Simulation summary

| compound | symmetry | system | theory | computed minimum direct energy gap [eV] | harmonic mean of the directional hole effective masses [m_e] | energy relative to the unstrained structure [meV per atom] | tension-positive uniaxial stress [GPa] | lab value |
|---|---|---|---|---|---|---|---|---|
| HfS3 | P21/m | -3% uniaxial strain along [100] | HSE06+D3 | 2.010 | 0.726 | 7.601 | -4.013 | HfS3 (monoclinic ZrSe3-type, P21/m): smallest direct gap 2.3 eV (nanostructure, UV-vis-NIR absorption) |